CdCl2-type cadmium dibromide, nanosheet, 1-layer slab; rev-vdW-DF2; ionization potential: 7.4 eV
cubic V6MnIn in Pm-3, neutral point defect Va_Mn, 32-atom supercell, referenced to the pure elements; MS-PBEl (remark: doubtful: it includes the strain energy of another functional's geometry); defect formation energy: 3.3 eV
rhombohedral hexalithium uranate in R-3m, (10-11)-oriented surface, film thickness 5.2 Å; HSE; mean distance to the nearest neighbour: 1.912 Å; distance between the film's outermost nuclei: 3.398 Å; shortest distance between two atoms: 1.884 Å
NpPd2Si2 in I4/mmm, Sb substituting for Si, 1 in 10; r²SCAN (remark: not the ground state; doubtful: it includes the strain energy of another functional's geometry); substitution energy: 0.5 eV
cubic SrYPb6 in Fm-3m, point defect Ag_Pb, substitution level 1/24; optB88-vdW; density of states within about 0.4 eV of the Fermi level: 0.435 states/eV per atom
hexagonal Sc3Ru3Ge2Si in P-62m, (10-10)-oriented surface, film thickness 6.0 Å; HSE; density of states within about 0.2 eV of the Fermi level: 0.484 states/eV per atom
tetragonal RhNi4Cu4 in I4/mmm, (001)-oriented surface, film thickness 3.5 Å; HSE; density of states within about 0.2 eV of the Fermi level: 0.287 states/eV per atom; spin polarisation near the Fermi level: -3.99 %; largest spin moment on one atom: 0.919 μB
orthorhombic HBiSe2O6 in Cmc21, nanosheet, 1-layer slab; HSE06+D3(BJ) (remark: doubtful: it includes the strain energy of another functional's geometry); energy of formation: -0.9 eV per atom
Sc3AuIn2 in P4/mmm; PET-MAD-S 1.6 (machine-learned potential); volume: 21 Å³ per atom
hexagonal CrRu2 in P63/mmc, (10-10)-oriented surface, film thickness 14.2 Å; LDA; work function: 4.3 eV
tetragonal Ni3ZnAl2 in P4/mmm, (110)-oriented surface, film thickness 8.1 Å; HISS; calculated band gap: 0.0 eV
MgPb3SnS5 in R3m, (11-20) surface, 8.1 Å film; SCAN (remark: doubtful: the cells may differ in a second way, such as a distortion that only some of them made, so their differences needn't come from the stated change); ionization potential: 4.8 eV
CoZnO2 in Pc; PBEsol+DMFT; largest lasting moment of a d shell in the paramagnet: 2.846 μB; largest instantaneous moment of a d shell: 2.873 μB
tetragonal V3Sn in P4/mmm, neutral vanadium-on-tin antisite defect, V-rich environment, 32 atoms per supercell; r²SCAN+SOC (remark: doubtful: it includes the strain energy of another functional's geometry); defect formation energy: 0.3 eV
orthorhombic Hf2TaCo4Ge2Si2 in Imm2; r²SCAN+rVV10 (remark: doubtful: it includes the strain energy of another functional's geometry); energy of mixing from Ta3Co4Ge2Si2 and Hf3Co4Ge2Si2 in the Immm structure: -14.47 meV/atom
tetragonal Cu15In4 in P4/mmm, point defect Pb_In (site 1 of 2), 25% Pb-doped; HSE12s; density of states within about 0.4 eV of the Fermi level: 0.254 states/eV per atom
nickel; r²SCAN; density of states within about 0.4 eV of the Fermi level: 1.215 states/eV per atom; spin polarisation near the Fermi level: -74.06 %; largest spin moment on one atom: 0.751 μB [experiment: ordered moment = 0.62 μB (for Ni, neutron scattering)]
tetragonal BaLaSb in I4/mmm; r²SCAN; density of states within about 0.4 eV of the Fermi level: 1.054 states/eV per atom; shear modulus (Hill average): 16.61 GPa; Young's modulus (Hill average): 42.91 GPa; elastic constant C11: 56.92 GPa; elastic constant C12: 17.30 GPa; elastic constant C13: 24.57 GPa
tetragonal BaAuAl2Ge in I4mm; PET-MAD-S 1.6 (machine-learned potential); bulk modulus: 65 GPa
cubic CaLaInGa in F-43m, (110)-oriented surface, film thickness 10.7 Å; rVV10; work function: 3.4 eV
trigonal Mn3FeSe4F4 in P3m1; r²SCAN+rVV10; density of states within about 0.4 eV of the Fermi level: 0.464 states/eV per atom; spin polarisation near the Fermi level: 7.97 %; largest spin moment on one atom: 4.116 μB
monoclinic Tl5Br3I2 in C2/m; GGA-PBEsol; calculated widest gap near the Fermi level: 1.719 eV; calculated gap between filled and empty levels: 1.719 eV
rhombohedral Ta3Nb3Pd2 in R32; MACE-MPA-0 (machine-learned potential); volume: 17 Å³ per atom
orthorhombic Lu2PdCu in Pmc21; rMS-RPBEl; density of states within about 0.4 eV of the Fermi level: 0.597 states/eV per atom
orthorhombic Rb2CuTaS4 in Fddd, neutral point defect V_Rb, 32-atom supercell, referenced to the pure elements; LDA (remark: doubtful: it includes the strain energy of another functional's geometry); defect formation energy: 3.9 eV
monoclinic NaGeSbO5 in C2/c, point defect S_O (site 2 of 3), substitution level 1/20; MACE-MPA-0 (machine-learned potential); substitution energy: 3.1 eV
tetragonal BaCaCuBiO5 in P4mm, point defect N_O (4-fold site), substitution level 1/20; r²SCAN+D3(BJ)-ATM (remark: doubtful: it includes the strain energy of another functional's geometry); substitution energy: 3.9 eV
cubic TiRhCoSn in F-43m, (110)-oriented surface, film thickness 8.7 Å; GGA-PBEsol (remark: not the ground state); surface energy: 1.5 J/m²
orthorhombic Sc3CuO in Cmcm, neutral point defect V_Cu, 30-atom supercell, referenced to the pure elements; GGA-PBEsol; defect formation energy: 1.4 eV
tetragonal Hf4Pd2Ag5Au in I4mm; GGA-PBEsol; volume: 17 Å³ per atom
orthorhombic VRh5 in Cmmm, (010)-oriented surface, film thickness 11.2 Å; r²SCAN; calculated band gap: 0.0 eV
2H-TaS2 in P63/mmc, I substituting for S, 1 in 16; HSE06+D3(BJ) (remark: doubtful: it includes the strain energy of another functional's geometry); substitution energy: 0.1 eV